Formula  Symmetry  Case  Method  Remark  Result  expt.
Ti5CN4  I4/m  substitutional Mo on the Ti site (next to 2 C and 4 N), 1 in 15  DFT (PBE)  -  average DOS within approximately ±0.4 eV of the Fermi level 0.399 states/eV per atom  -
Mg2Sb3  P-3m1  (11-20) surface, 9.6 Å film  DFT (PBE)  doubtful  average DOS within approximately ±0.2 eV of the Fermi level 0.121 states/eV per atom  -
WS2  P63/mmc  two-dimensional (2D) nanosheet, 1 layer  r2SCAN+rVV10  -  EA 3.9 eV  WS2 (R3m): electron affinity = 3.62 eV (film, 1 layer, inverse photoemission with UPS)
NbVSe4  P-6m2  neutral Nb vacancy, 24-atom cell  PBE+D3(BJ)  -  average DOS within approximately ±0.4 eV of the Fermi level 0.534 states/eV per atom; spin polarisation in the vicinity of the Fermi level -14.09 %; total spin moment ms of the cell 3.16 μB; largest on-site spin moment 0.793 μB  -
SnSeS  Imma  (110) surface, 10.6 Å film  HSE06@PBE  -  EA 5.0 eV  -
wurtzite ZnO  P63mc  -  DFT-LDA  -  unit cell dimension a 3.187 Å; unit-cell edge length c 5.152 Å  a = 3.25 Å (wurtzite, bulk)
anti-CdI2-type Ta2C  -  (11-20) surface, 4.6 Å film  MACE-MPA-0 (machine-learned potential)  -  surface energy per unit area 3.0 J/m²  -
MoO3-II  P21/m  substitutional Ta on the Mo site, 1 in 8  rev-vdW-DF2  -  unit cell dimension a 3.905 Å; unit-cell parameter b 3.722 Å; unit-cell edge length c 7.257 Å; average distance from the dopant site to its 4 nearest neighbors 1.924 Å; volume change per atom 0.485 %  -
CdI2-type PtO2  -  two-dimensional (2D) nanosheet, 2 layers  r2SCAN+D3(BJ)  -  me* 1.08 mₑ  -
4H-SiC  P63mc  (10-10) surface, 10.7 Å film, hydrogen-capped  PBE+D3(BJ)  -  EA 2.4 eV  -
HgCdS2  R3m  (11-20) surface, 4.2 Å film  PET-OMat-S (machine-learned potential)  -  surface energy per unit area 0.2 J/m²  -
FeMn  P4/mmm  (110) surface, 6.9 Å film  DFT (PBEsol)  doubtful  work function 4.9 eV  -
Nb5TaAs6  P-6m2  neutral As vacancy (site 3 of 3), 36-atom cell, from the pure elements  DFT (PBEsol)  -  defect formation energy 4.1 eV  -
chalcopyrite CdGeAs2  -  (110) surface, 16.8 Å film  HSEsol  -  EA 4.2 eV  -
Pb4TeS3  Pm-3m  -  DFT (PBEsol)  -  maximum phonon frequency at Γ (simulation cell) 121.0 cm⁻¹  -
BP  -  (110) slab, about 10 Å thick, with As for the outermost P  vdW-DF-cx  -  VBM depth below vacuum 5.3 eV  -